Crystal & Symmetry & Case & Method & Result & observed \\
\hline
naphthalene (C$_{10}$H$_{8}$) & - & P = 1.5 GPa & r²SCAN+rVV10 & calculated minimum direct energy gap 3.151 eV & C10H8 (P21/c) at ambient pressure: optical gap = 3.9 eV (lowest singlet exciton) \\
Ba$_{3}$As$_{2}$S$_{8}$ & P$\bar{3}$m1, No. 164 & +1.5% biaxial (0001) strain at constant perpendicular cell length & DD-r²SCANH & calculated minimum direct energy gap 2.857 eV; median optical transition energy 7.839 eV & - \\
C2H6Zn & P21/c & at 2 GPa & HSE06+D3 & calculated minimum direct energy gap 5.676 eV & - \\
C18H10S4 & P-1 & at 2 GPa & r²SCAN+D3(BJ) & calculated minimum direct energy gap 0.964 eV & - \\
Ag2N2C2SO & Pm & - & HSE06+D3(BJ) & calculated minimum direct energy gap 3.569 eV; directionally averaged hole effective mass (harmonic mean) 0.763 m_0 & - \\
HfSnS$_{4}$ & P$\bar{4}$m2, No. 115 & - & GW (G0W0 from PBEsol) & calculated minimum direct energy gap 2.022 eV & - \\
YInS2 & R-3m & - & HSE & calculated minimum direct energy gap 2.771 eV & - \\
TeSe$_{3}$O$_{8}$ & C2, No. 5 & - & HSE & calculated minimum direct energy gap 4.055 eV & - \\
Ba$_{2}$Zn$_{2}$PBiO & Cm, No. 8 & - & r²SCAN & calculated minimum direct energy gap 0.476 eV & - \\
ordered Mg$_{0.8}$Hg$_{0.2}$S$_{0.4}$Te$_{0.6}$ & Cm, No. 8 & lattice fixed to that of Cd$_{4}$HgS$_{2}$Te$_{3}$ & GGA-PBEsol & calculated minimum direct energy gap 1.078 eV & - \\
M'-LuTaO$_{4}$ & P2/c, No. 13 & -2% isotropic strain within the (100) plane & HSE & calculated minimum direct energy gap 5.884 eV & - \\
AsS & C2/c, No. 15 & - & DSH & calculated minimum direct energy gap 3.212 eV & - \\
HP1-SiS$_{2}$ & - & - & evGW0@r²SCAN & calculated minimum direct energy gap 5.402 eV & - \\
ordered Zn$_{0.5}$Hg$_{0.5}$S$_{0.5}$Se$_{0.5}$ & P3m1, No. 156 & - & evGW0@r²SCAN & calculated minimum direct energy gap 1.199 eV & - \\
TiRuRhAl & F-43m & - & HSE & calculated minimum direct energy gap 0.573 eV & - \\
BaPbTeO$_{6}$ & P312, No. 149 & - & r²SCAN+D3(BJ) & calculated minimum direct energy gap 2.438 eV & - \\
antiperovskite Ca$_{3}$SnO & - & - & PBE0 & calculated minimum direct energy gap 1.102 eV & - \\
CHN$_{5}$O$_{3}$ & Cc, No. 9 & - & mTASK & calculated minimum direct energy gap 4.376 eV & - \\
Pb$_{5}$SnZnSe$_{7}$ & R3m, No. 160 & - & HSE & calculated minimum direct energy gap 0.882 eV & - \\
Cs$_{2}$HfCl$_{4}$Br$_{2}$ & C2/m, No. 12 & - & r²SCAN0 & calculated minimum direct energy gap 6.104 eV & - \\
Sc2SSeTe & Pm & - & r²SCAN+D3(BJ) & calculated minimum direct energy gap 0.668 eV & - \\
LiAgWO$_{4}$ & I$\bar{4}$, No. 82 & - & HSE & calculated minimum direct energy gap 4.843 eV & - \\
AsAl$_{4}$B$_{3}$N$_{8}$ & P3m1, No. 156 & - & GW (G0W0 from r²SCAN) & calculated minimum direct energy gap 2.510 eV & - \\
NbOBr$_{2}$ & C2/m, No. 12 & - & DD-r²SCANH & calculated minimum direct energy gap 2.162 eV & - \\